CdSc$_2$Ag (P4/mmm) (constrained to the CdY$_2$Ag lattice) was studied in PET-OMat-S (machine-learned potential), where its frequency of the lowest Γ-point optical mode (negative values denote imaginary frequencies) equals 61.35 cm^-1.

Cd$_2$MnI$_5$Cl (Cm) (ε_[100] = -3%, uniaxial) was studied in r²SCAN+rVV10, where its frequency of the lowest Γ-point optical mode (negative values denote imaginary frequencies) equals 38.47 cm^-1.

Within r²SCAN, K2MgGeSe4 (I-42m) (+3.6% biaxial strain in the (110) plane) is found to have a frequency of the lowest Γ-point optical mode (negative values denote imaginary frequencies) of 71.68 cm^-1, an average high-frequency dielectric constant of 4.571 and a directionally averaged long-wavelength refractive index of 2.138.

HfMoCN (Pmn2$_1$) was studied in GGA-PBEsol, where its frequency of the lowest Γ-point optical mode (negative values denote imaginary frequencies) equals 106.7 cm^-1.

Nb$_2$Re$_3$ (C2/m) was studied in HSE, where its frequency of the lowest Γ-point optical mode (negative values denote imaginary frequencies) equals 119.6 cm^-1.

Ga$_4$Al$_2$As$_5$Sb (P3m1) was studied in PET-MAD-S 1.6 (machine-learned potential), where its frequency of the lowest Γ-point optical mode (negative values denote imaginary frequencies) equals 36.23 cm^-1, its average lattice thermal conductivity at 300 K equals 24.13 W/m·K, its basal-plane (⊥ c) lattice thermal conductivity at T = 300 K equals 27.89 W/m·K, its κ$_L$,c(300 K) equals 16.60 W/m·K and its mean phonon thermal conductivity κ$_{ph}$ at 300 K, excluding phonon-isotope scattering equals 24.58 W/m·K.

Within PET-OMat-S (machine-learned potential), Hf$_2$Nb$_2$C$_3$N (Pmmm) is found to have a frequency of the lowest Γ-point optical mode (negative values denote imaginary frequencies) of 120.0 cm^-1.

As measured, unstrained GeO2 (P42/mnm) has an electronic permittivity of 4.4 (along c). As measured, unstrained GeO2 (hexagonal, P3121) has a size of the birefringence of 0.04. As measured, unstrained GeO2 (quartz, P3121) has a refractive index of 1.735. alpha-quartz germanium oxide (P3$_1$21) (+1.5% (0001) biaxial strain) was studied in SG4, where its frequency of the lowest Γ-point optical mode (negative values denote imaginary frequencies) equals 106.7 cm^-1, its average high-frequency dielectric constant equals 3.069, its directionally averaged long-wavelength refractive index equals 1.752 and its extraordinary minus ordinary refractive index equals 0.022.

Within r²SCAN+D3(BJ)-ATM, NaLuBi$_2$O$_6$ (R3) is found to have a frequency of the lowest Γ-point optical mode (negative values denote imaginary frequencies) of 108.3 cm^-1.

NaLi$_2$Zr$_3$Rh$_3$Sn$_3$ (Imm2) (at p = 12 GPa) was studied in r²SCAN, where its frequency of the lowest Γ-point optical mode (negative values denote imaginary frequencies) equals 109.9 cm^-1.

ZnNbF$_6$ (P312) was studied in r²SCAN, where its frequency of the lowest Γ-point optical mode (negative values denote imaginary frequencies) equals 95.60 cm^-1.

Within r²SCAN, Heusler MgNi2In (Fm-3m) is found to have a frequency of the lowest Γ-point optical mode (negative values denote imaginary frequencies) of 138.8 cm^-1.

NaTlS$_2$ (R3m) was studied in GGA-PBEsol, where its frequency of the lowest Γ-point optical mode (negative values denote imaginary frequencies) equals 96.66 cm^-1, its average lattice thermal conductivity at 300 K equals 1.430 W/m·K, its basal-plane (⊥ c) lattice thermal conductivity at T = 300 K equals 1.632 W/m·K, its κ$_L$,c(300 K) equals 1.028 W/m·K and its mean phonon thermal conductivity κ$_{ph}$ at 300 K, excluding phonon-isotope scattering equals 1.431 W/m·K.

MgZnSn2O6 (R3) was studied in MACE-MPA-0 (machine-learned potential), where its frequency of the lowest Γ-point optical mode (negative values denote imaginary frequencies) equals 113.1 cm^-1.

CuGeNO (Pmmn) was studied in HSE, where its frequency of the lowest Γ-point optical mode (negative values denote imaginary frequencies) equals 64.55 cm^-1.

barium zincate (BaZnO$_2$) (Cmcm) (+2% (010) biaxial strain) was studied in r²SCAN+D3(BJ)-ATM, where its frequency of the lowest Γ-point optical mode (negative values denote imaginary frequencies) equals 78.07 cm^-1, its average high-frequency dielectric constant equals 4.124 and its directionally averaged long-wavelength refractive index equals 2.031.